Computed values

Calculations on ZrSnS3 (space group Pnma) with HSE06+D3 yield a theoretical smallest direct band-gap energy E_g,dir of 1.28 eV, a theoretical energy gap including spin-orbit interaction of 1.28 eV, a ρ of 4.51 g/cm3 and an energy above the convex hull of competing phases of -9 meV/atom. In the lab, it shows a band gap of 1.16 eV (powder, optical measurement), a band gap of 1.21 eV (powder, optical measurement) and a density of 4.302 g/cm³ (orthorhombic, calculated from X-ray cell).